First-principles data

[r2SCAN+rVV10] triclinic Pb5Ta2O8I4 (P1, No. 1): magnetization M = 0.00 Bohr magnetons per atom
[r2SCAN+rVV10] PtAuSe3 (P2/m): mass density = 8.23 g cm⁻³, E_hull (compound itself excluded from the hull) = 43 meV per atom, E_coh per atom = 3.87 eV/atom
[a fit to the RPA's screening (on r2SCAN's bands)] CaBe2N2 (I4/mcm): screening parameter μ = 1.39 Å⁻¹
[r2SCAN+rVV10] orthorhombic Zr6CCl14 (Cmce, No. 64): cell volume per atom = 24.1 Å3/atom [experiment: volume 24.31 Å³/atom (diffraction)]
[r²SCAN] cubic CsRbTc2Cl6 (Fm-3m, No. 225): maximum on-site magnetic moment = 3.60 μ_B, magnetisation μ0M = 0.00 T, min(E_non-FM) − EFM = -303 meV per magnetic atom
[r²SCAN] monoclinic BaFe2O2S2 (C2/m, No. 12): magnetization M = 0.00 Bohr magnetons per atom
[PBE] monoclinic CsAl(CO3)2 (C2, No. 5): magnetization M = 0.00 Bohr magnetons per atom
[r²SCAN] cubic Sr2ZrSiO6 (Fm-3m, No. 225): mass density = 5.54 g cm⁻³, E_hull (compound itself excluded from the hull) = 76 meV per atom, E_coh per atom = 6.46 eV/atom
[r2SCANh] orthorhombic Ba2MnO3 (C222_1, No. 20): magnetization M = 0.00 Bohr magnetons per atom
[r²SCAN] tetragonal CaZrCoSi (P4/nmm, No. 129): mass density = 4.11 g cm⁻³, E_hull (compound itself excluded from the hull) = 109 meV per atom, E_coh per atom = 4.79 eV/atom, density of states at the Fermi level = 0.39 per eV per atom
[HSE06] trigonal Li2Lu2CdTe5 (P3m1, No. 156): magnetization M = 0.00 Bohr magnetons per atom
[r2SCAN+U] orthorhombic BiCoO3 (Pnma, No. 62): cell volume per atom = 11.8 Å3/atom
[r2SCAN+rVV10] GaSe (P-6m2): cell volume per atom = 24.5 Å3/atom [experiment: volume 24.14 Å³/atom (diffraction)]
[r²SCAN] rhombohedral SrMnF6 (R-3m, No. 166): magnetization M = 0.00 Bohr magnetons per atom
[r²SCAN] tetragonal Ti5V2Re (I4/mmm, No. 139): mass density = 6.87 g cm⁻³, E_hull (compound itself excluded from the hull) = 17 meV per atom, E_coh per atom = 5.17 eV/atom, density of states at the Fermi level = 0.80 per eV per atom
[r2SCAN+rVV10] tetragonal Cu2S (P4_2/mnm, No. 136): magnetization M = 0.00 Bohr magnetons per atom